| Formula | Space group | Method | Longitudinal speed of sound in a polycrystal [km/s] | Transverse speed of sound in a polycrystal [km/s] | Elastic Debye temperature [K] | experiment |
|---|---|---|---|---|---|---|
| Sc2TaNbO8 | C2 | DFT-PBE | 6.063 | 2.992 | 445.9 | - |
| Mg2CdZnSO3 | Pm | DFT-PBEsol | 5.631 | 2.543 | 347.5 | - |
| Ga3AsPN | P21 | PET-OMat-S (machine-learned potential) | 5.667 | 3.314 | 417.3 | - |
| cubic barium tin oxide | - | DFT-r2SCAN | 6.429 | 3.791 | 517.2 | longitudinal speed of sound 6.37 km/s (at 95% of full density, at room temperature, by ultrasonic pulse-echo, on a polycrystal), transverse speed of sound 3.81 km/s (at 95% of the theoretical density, at room temperature, by ultrasonic pulse-echo, on a sintered polycrystal), Debye temperature 522 K (cubic, ceramic, from elastic constants) |
| SnGe2Si9 | Cm | DFT-r2SCAN | 7.120 | 4.305 | 508.8 | - |
| Sn3SiGe3C | R3m | PET-OMat-S (machine-learned potential) | 4.382 | 2.450 | 281.9 | - |
| CsCl-type ruthenium aluminide | - | PET-OMAD-S (machine-learned potential) | 6.447 | 3.493 | 491.6 | - |
| rock-salt ScN | Fm-3m | DFT-PBEsol | 9.979 | 6.173 | 906.4 | Debye temperature 721 K |